DFT results

MgLa₇ in Fm-3m, neutral magnesium vacancy (V(Mg)), calculated in a cell of 32 atoms
functional: HSE06 hybrid DFT
density of states within about 0.4 eV of the Fermi level: 1.110 states/eV per atom

MgTiN2 in R-3m, (10-10) surface, 3.5 Å film
functional: PET-OMat-S (machine-learned potential)
surface energy: 2.1 J/m²

Sc2AsSe in R-3m, (11-20) surface, 5.7 Å film
functional: HISS
density of states within about 0.2 eV of the Fermi level: 0.317 states/eV per atom

NiN2S2 in C2/m, neutral Ni vacancy, 35-atom cell
functional: MGGAC
remark: doubtful
theoretical widest gap near the Fermi level: 0.226 eV

VMo₃Ru₁₂ in Imm2
functional: DFT (PBEsol)
volume: 14 Å³ per atom

Sc₃RhGaAl₂Sn₂(010) slab in Amm2, thickness t = 17.9 Å
functional: rev-vdW-DF2
density of states within about 0.2 eV of the Fermi level: 0.413 states/eV per atom

Ga₆Al₂As₇Sb in Pmm2, neutral arsenic vacancy (V(As)) (site 2 of 4), calculated in a cell of 32 atoms
functional: DFT-LDA
remark: doubtful
net spin moment of the cell: 0.000 μB
largest spin moment on one atom: 0.000 μB

LuTlPo2 in R-3m, (11-20) surface, 8.8 Å film
functional: DFT (PBEsol)
ionization potential: 4.4 eV

brownmillerite dicalcium aluminate
functional: HSE06 hybrid DFT
lattice constant a: 14.38 Å
lattice constant b: 5.414 Å
lattice constant c: 5.235 Å
density: 3.490 g/cm³
mean distance to the nearest neighbour: 1.924 Å
mean distance from Ca to its 7 nearest neighbours: 2.425 Å
experimental value: a = 14.469 Å (powder, Rietveld refinement, on the paper's own axes), density = 3.481 g/cm³ (X-ray density)

MgSc₅Se₆ in C2/m, neutral selenium interstitial (Seᵢ), calculated in a cell of 36 atoms
functional: HISS
density of states within about 0.4 eV of the Fermi level: 0.348 states/eV per atom

Ga₃P₂As in C2/m
functional: DFT (PBEsol)
energy of formation: -0.2 eV per atom

Ga₄AlSb₅ in I-4m2, antimony-site germanium (Ge(Sb)) (site 1 of 3), on 1 of 15 sublattice sites
functional: PET-OMat-S (machine-learned potential)
substitution energy: 0.4 eV

GeSi₃ in P31m, neutral lithium at an interstitial site (Liᵢ), 72-atom supercell, Si-rich conditions
functional: SevenNet-0 (machine-learned potential)
defect formation energy: -0.3 eV

CoPtNi₂Ge₂ in P4mm
functional: DFT-LDA
density of states within about 0.4 eV of the Fermi level: 0.831 states/eV per atom

Ni₅Si, (010) film, ~11 Å thick, outermost Ni replaced by Pt
functional: HSE06 hybrid DFT
theoretical band gap: 0.0 eV

TiNb₂Mo(110) slab in Fm-3m, thickness t = 4.5 Å
functional: PET-OMAD-S (machine-learned potential)
surface energy: 2.2 J/m²

Pd12AgSn3 in P4/mmm, Cd substituting for Sn (site 1 of 2), 1 in 6
functional: r2SCAN meta-GGA
lattice constant a: 4.029 Å
lattice constant c: 15.63 Å
mean distance from the doped site to its 12 nearest neighbours: 2.843 Å
change in volume per atom: -0.181 %

AuAg3 in Cmcm, (110) surface, 9.9 Å film
functional: rMS-RPBEl
remark: doubtful: it includes the strain energy of another functional's geometry
surface energy: 1.0 J/m²

HfAgZn in P-62m, neutral silver vacancy (V(Ag)) (next to 2 Ag, 6 Hf and 3 Zn), 27-site supercell, all Δμ = 0 relative to the elemental phases
functional: r2SCAN+SOC
remark: doubtful: it includes the strain energy of another functional's geometry
defect formation energy: 1.4 eV

In₃GaP₂Sb₂ in Amm2
functional: PET-MAD-S 1.6+D3(BJ) (machine-learned potential)
transverse speed of sound in a polycrystal: 2.220 km/s
elastic Debye temperature: 242.5 K

Ag₂TeS in Cmc2₁, neutral silver vacancy (V(Ag)) (next to 3 Ag, 1 S and 2 Te), calculated in a cell of 32 atoms
functional: r2SCAN meta-GGA
mean outward shift of the defect site's first shell of neighbours: -0.089 Å
largest shift of a host atom: 0.198 Å

CdZnS₂(100) slab in Pmn2₁, thickness t = 7.9 Å
functional: r2SCAN meta-GGA
electron affinity: 3.8 eV

Y₂AuZn₅ in P2₁/m
functional: r2SCAN+SOC
density of states within about 0.4 eV of the Fermi level: 0.493 states/eV per atom

Fe₃GaAl in R-3m
functional: r2SCAN meta-GGA
theoretical band gap: 0.0 eV

ZnAl3 in C2/m
functional: PET-OMat-S (machine-learned potential)
lowest optical phonon at the zone centre (negative if imaginary): 79.22 cm⁻¹

YGeS in P4/nmm
functional: HISS+SOC
density of states within about 0.2 eV of the Fermi level: 0.266 states/eV per atom

B8N3P4As in Pmm2, Al substituting for B (site 1 of 6), 1 in 32
functional: AM05
remark: doubtful: it includes the strain energy of another functional's geometry
substitution energy: 0.3 eV

U₂CrN₃(010) slab in Immm, thickness t = 5.5 Å
functional: DFT-LDA
net moment: 0.7 μB per atom

RbPdF₆(11-20) slab in R-3m, thickness t = 3.9 Å
functional: DFT (PBEsol)
density of states within about 0.2 eV of the Fermi level: 1.782 states/eV per atom

Pt₂NiAg(110) slab in P4/mmm, thickness t = 3.9 Å
functional: optPBE-vdW
density of states within about 0.2 eV of the Fermi level: 1.534 states/eV per atom
spin polarisation near the Fermi level: -43.36 %
largest spin moment on one atom: 0.769 μB

TiWRu₃Co₃ in P4mm, neutral cobalt vacancy (V(Co)) (next to 4 Co, 4 Ru and 4 W), 32-site supercell, all Δμ = 0 relative to the elemental phases
functional: HSE06 hybrid DFT
remark: doubtful: it includes the strain energy of another functional's geometry
defect formation energy: 1.8 eV

D019 WIr₃, tungsten-site antimony (Sb(W)), Sb doping level: 25%
functional: r2SCAN meta-GGA
lattice constant a: 5.530 Å
lattice constant c: 4.437 Å
mean distance from the doped site to its 12 nearest neighbours: 2.776 Å
change in volume per atom: 1.697 %